OFR2 predicts that trigonal As4BiIn8N3 (#156) (remark: doubtful: it includes the strain energy of another functional's geometry) has an E_form of 0.03 eV per atom.
optB88-vdW gives Mo6RhPd (Pm-3) a density of states within about 0.2 eV of the Fermi energy of 1.219 states/eV per atom.
r²SCAN gives LiH (Fm-3m) a G_Hill of 42.75 GPa, an isotropic Young's modulus in the Voigt–Reuss–Hill (VRH) scheme of 91.40 GPa, an elastic constant C11 of 80.25 GPa, an elastic constant C12 of 12.90 GPa and an elastic constant C44 of 50.15 GPa. In experiments on LiH (Fm-3m), the shear modulus is 36.5 GPa (polycrystal, 298 K, 7Li isotope, Voigt average of single-crystal constants, ultrasound), the Young's modulus is 78.1 GPa (polycrystal, 298 K, 6Li isotope, ultrasound), the C11 is 67.2 GPa (B1, single crystal, 298 K), the C12 is 14.76 GPa (single crystal, 298 K, natural Li isotopes, adiabatic) and the C44 is 42.4 GPa (single crystal, ultrasonic sound velocity).
GGA-PBEsol predicts that rhombohedral LiSe2Ti (#166) (lattice parameters set to LiCrSe2 values) has a density of states within about 0.2 eV of the Fermi energy of 0.518 states/eV per atom, an average Fermi velocity of 2.775 10⁵ m/s, a degree of spin polarisation around EF of 29.78 % and a largest atomic spin magnetic moment of 0.530 μB.
SCAN+rVV10 predicts that rhombohedral Mg2Pt3Sc2 (#166) (+1.5% (0001) biaxial strain) has a theoretical E_gap of 0.00 eV.
GGA-PBEsol gives Nb5Ir4Pd (P4/mmm) (-1% uniaxial strain along [001]) a volume per atom of 15.5 Å3/atom.
GGA-PBEsol gives orthorhombic Au6CdSb (#25) (remark: without LO-TO splitting) a highest Γ-point phonon frequency of 147 cm^-1.
HSE gives tetragonal IrSi3Y (#107) a theoretical E_gap of 0.00 eV.
r²SCAN gives monoclinic FeNi2Se4 (#12) (ferromagnetic alignment) (remark: doubtful: it relaxed to a cell whose proportions differ from the given one's by over 8%) a volume per atom of 17.8 Å3/atom.
AM05+SOC predicts that Mn3Ga (Pm-3m) has a density of states within about 0.2 eV of the Fermi energy of 1.168 states/eV per atom, a largest atomic spin magnetic moment of 2.902 μB and a largest magnitude of the atomic orbital moment μL of 0.009 μB. Measurements on Mn3Ga (I4/mmm) find an ordered moment of 2 μB (powder, for Mn, neutron diffraction).
HSE06+D3 gives monoclinic Cl5HSi2 (#14) (uniaxial strain ∥ [001]: +2.4%) a volume per atom of 28.9 Å3/atom.
GGA-PBEsol predicts that orthorhombic ordered Sc0.6In0.4N (#71) (+3% (100) biaxial strain) has a strain energy of 26.58 meV/atom and a mean in-plane stress (negative in compression) of 11.58 GPa.
GGA-PBEsol predicts that monoclinic Ni7Sn3 (#12) has an E_form of -0.18 eV per atom.
r2SCAN+rVV10 predicts that tetragonal Al8Cu (#139) has a volume per atom of 15.3 Å3/atom.
GGA-PBEsol gives Pt4Ni5 (I4/mmm) (+1.6% biaxial strain in the (001) plane, other dimensions held) a net magnetic moment μ of 0.52 μ_B/atom.
r2SCAN-L predicts that Ca2NiPdO6 (R-3) (R-3 order with 100% unlike pairs) has a directionally averaged hole effective mass (harmonic mean) of 4.623 m_0.
DFT-LDA gives orthorhombic Co4FePt6Rh (#25) a net magnetic moment μ of 0.99 μ_B/atom.
DD-r2SCANH gives triclinic ordered Mg0.75Hg0.25TiN2 (#1) a theoretical E_gap of 2.97 eV.
revM06 predicts that Na3Sr3Sb2Bi (P-62m) has a theoretical E_gap of 2.59 eV.
r²SCAN predicts that tetragonal AlCu3Te4 (#121) (uniaxial strain ∥ [001]: -1%) has a lattice parameter along the a axis of 5.933 Å, a unit-cell edge length c of 11.87 Å, a calculated density of 5.785 g/cc, a mean distance to the closest neighbouring atom of 2.558 Å, a minimum first-shell distance around Te of 2.547 Å and a maximum first-shell Te–neighbour separation r_max of 2.633 Å.
r²SCAN predicts that triclinic Au8BiIn2 (#2) has an E_form of -0.06 eV per atom.
r²SCAN gives rhombohedral CsCuF6 (#148) an elastic constant C44 of 1.37 GPa, a ν (Hill average) of 0.369, a longitudinal acoustic velocity (polycrystalline average) of 2.384 km s⁻¹, an aggregate shear-wave velocity VS of 1.085 km s⁻¹ and an elastic-constant Debye temperature TD of 143.3 K.
HSE predicts that tetragonal Si2Y (+1% (110) biaxial strain) has a density of states within about 0.2 eV of the Fermi energy of 0.262 states/eV per atom, a strain energy of 2.142 meV/atom and a mean in-plane stress (negative in compression) of 1.885 GPa.
BEEF-vdW predicts that triclinic CsHP (#1) has an average electron effective mass of 0.56 m_0.